Simulation summary

| compound | space group | system | method | remark | result | expt. |
|---|---|---|---|---|---|---|
| Nb3HfN4 | No. 166 | - | GGA-PBEsol | - | E_f -1.40 eV per atom | - |
| L12 FeNi3 | No. 221 | under biaxial strain of +1.2% in the (001) plane | GGA-PBEsol | - | V/N 10.7 Å³ per atom | unstrained FeNi3 (Pm-3m): volume 11.14 Å³/atom (diffraction) |
| Ni8In2As | P4/mmm | - | GGA-PBE | - | E_f -0.12 eV per atom | - |
| Sn3GeSe4 | - | sheet | DFT-LDA | doubtful | E_vac − E_VBM 4.77 eV | - |
| Ru2TaTi | No. 123 | - | GGA-PBEsol | - | density of electronic states g(E) within roughly 0.2 eV on either side of the Fermi level 0.778 states/eV per atom; average v_F 3.469 10⁵ m/s; shear modulus (VRH average) 85.48 GPa; Young's modulus (Voigt–Reuss–Hill average) 230.3 GPa; elastic stiffness c11 376.1 GPa; elastic stiffness c12 154.8 GPa | - |
| Ga2InAsSb2 | No. 119 | - | PET-MAD-S 1.6 (machine-learned potential) | - | elastic stiffness c44 35.53 GPa; Poisson's ratio (Hill) 0.266; calculated Vickers hardness (empirical relation) 4.184 GPa; v_L (polycrystal) 3.966 km/s; aggregate shear-wave velocity V_S 2.240 km/s; elastic Debye temperature θ_D 242.3 K | - |
| wurtzite MgTe | P63mc | +1.5% biaxial strain in the (0001) plane | optB88-vdW | - | effective mass of electrons 0.17 m0 | - |
| Au3Pd | No. 187 | - | WC | - | density of electronic states g(E) within roughly 0.2 eV on either side of the Fermi level 0.420 states/eV per atom; average v_F 8.035 10⁵ m/s | - |
| 2H-NbTe2 | - | - | vdW-DF-C09 | - | V/N 26.6 Å³ per atom | NbTe2 (C2/m): volume 26.20 Å³/atom (diffraction) |
| GaNaSSe | - | free-standing 2D crystal | DFT-LDA | - | density of electronic states g(E) within roughly 0.2 eV on either side of the Fermi level 1.260 states/eV per atom | - |
| ordered Sn0.1Si0.4Ge0.5 | No. 82 | ε = +1.6% along [001], all other strain components zero | GLLB-SC | - | hole effective mass (harmonic mean over directions) 0.138 m0 | - |
| WHfO5 | No. 25 | under biaxial strain of +1% in the (001) plane | r2SCAN meta-GGA | - | effective mass of electrons 0.85 m0 | - |
| VZrS4 | No. 164 | under biaxial strain of +0.5% in the (0001) plane | PBE+D3(BJ) | doubtful | density of electronic states g(E) within roughly 0.2 eV on either side of the Fermi level 0.297 states/eV per atom; spin polarization near the Fermi level 81.66 % | - |
| Sn2N2S | No. 194 | - | GGA-PBE | doubtful: it includes the strain energy of another functional's geometry | E_f 0.28 eV per atom | - |
| Mg2ScTaO6 | Pmm2 | - | GGA-PBE | - | effective mass of electrons 0.48 m0 | - |
| InSe | - | free-standing 2D crystal, uniaxially strained in-plane by +1.2%, normal to a shortest lattice vector | GGA-PBE | - | effective mass of electrons 0.18 m0 | - |
| MgZn6O7 | R3m | +1% biaxial strain in the (0001) plane | GGA-PBEsol | - | ε_⊥ (normal to the (0001) plane) -0.838 % | - |
| Al3ScZn2O8 | No. 166 | - | GGA-PBEsol | - | bulk modulus B 186 GPa | - |
| HfGeTe4 | No. 36 | +1.5% equibiaxial strain in (010), other strain components zero | PBE+D3(BJ) | - | mean nearest-neighbor separation 2.748 Å; min. Hf–1NN distance 2.820 Å; largest Hf–ligand distance in the first coordination shell 3.027 Å | - |
| ordered Si0.5Ge0.5 | No. 51 | under biaxial strain of -1% in the (100) plane | rSCAN | without LO-TO splitting | highest phonon wavenumber at q = 0 (without LO–TO splitting) 490 cm-1 | Si0.5Ge0.5 (diamond-type random alloy, Fd-3m): highest zone-centre phonon 490 cm⁻¹ (film, 300 K, Raman scattering) |
| PbSi2Ge3 | No. 21 | - | DFT-LDA | doubtful: it includes the strain energy of another functional's geometry | E_f 0.17 eV per atom | - |
| wurtzite GaAs | No. 186 | - | PBE+D3(BJ) | - | lowest optical phonon frequency at Γ (imaginary shown as negative) 52.19 cm-1 | - |
| calcite-type CrBO3 | - | spin-unpolarized | PBE+U | doubtful: it includes the strain energy of another functional's geometry | energy difference ΔE relative to the ferromagnetically initialised solution 3326 meV per Cr atom | - |
| cubic BP | - | - | GGA-PBEsol | - | V/N 11.6 Å³ per atom | volume 11.68 Å³/atom (diffraction) |